We ran r2SCAN+U on rhombohedral MnSiB2O6 (space group R-3) and found that its total magnetic moment per atom is 0.00 μB/atom.
We ran r2SCAN+U fit to orders on Li2Mn9O16 (space group P-4) (transition: Curie) and found that its Curie-Weiss temperature from energy mapping is -3 K.
When orthorhombic Fe4La2Sr2O11 (space group Amm2) is calculated with DFT-r2SCAN, the calculated Eg^dir is 1.47 eV.
We ran DFT-HSE06 on trigonal ZnSrAsH (space group P3m1) and found that its calculated Eg^dir is 2.13 eV.
When cubic Ru2MoZr (space group Fm-3m) is calculated with DFT-r2SCAN, the maximum local moment m_max is 0.52 μ_B, the magnetic polarization J is 0.25 T, the unsigned degree of spin polarisation at EF is 61 % and the lowest energy among non-FM spin configurations, referenced to FM is 17 meV per magnetic atom.
Experimentally, NaSbS2 (C2/c) has a band gap of 1.73 eV (monoclinic, powder, 300 K, UV-Vis diffuse reflectance). We ran DFT-HSE06 on alpha-NaSbS2 and found that its calculated Eg is 1.20 eV.
We ran DFT-PBEsol on orthorhombic Rh3VRb2As4 (space group Cmme) and found that its average volume per atom is 22.3 Å3/atom.
Experiment gives BaO2 (I4/mmm) a volume of 16.33 Å³/atom (diffraction). We ran DFT-r2SCAN on BaO2 (space group P63/mmc) and found that its average volume per atom is 19.5 Å3/atom.